DFT results

LaTi2Al20 (Fd-3m) was studied in rev-vdW-DF2, where its lattice constant a equals 14.722 Å. In the lab, it shows a = 14.771 Å (298 K, diffraction). Within LDA, hexagonal HoMnO3 (P6_3cm, no. 185) is found to have a lattice constant a of 5.942 Å and a unit-cell edge length c of 11.304 Å. Measurements on HoMnO3 (P63cm) find a = 6.134, c = 11.406 Å (hexagonal, polycrystal, 298 K, X-ray diffraction). Within vdW-DF3-opt2, Li3Al2 (R-3m, no. 166) is found to have a lattice constant a of 4.441 Å and a unit-cell edge length c of 13.973 Å. Measurements on it find a = 4.482, c = 14.18 Å (powder X-ray diffraction). Within BEEF-vdW, ErAu (Pm-3m, no. 221) is found to have a lattice constant a of 3.587 Å. Experiment gives ErAu (Pm-3m) a = 3.535 Å (diffraction). C15 ZrZn2 was studied in optB88-vdW, where its lattice constant a equals 7.378 Å. In the lab, it shows a = 7.381 Å (MgCu2 type). Within HSE06+D3, L21 Co2TiAl is found to have a lattice constant a of 5.775 Å. Experiment gives it a = 5.847 Å (L2_1 (Heusler)). Within PBE, B2 NiGa (Pm-3m) is found to have a lattice constant a of 2.921 Å. Measurements on NiGa (Pm-3m) find a = 2.879 Å (β, CsCl type). Within r²SCAN+D3, InAlP2 (I-42d) is found to have a lattice constant a of 5.667 Å and a unit-cell edge length c of 11.277 Å.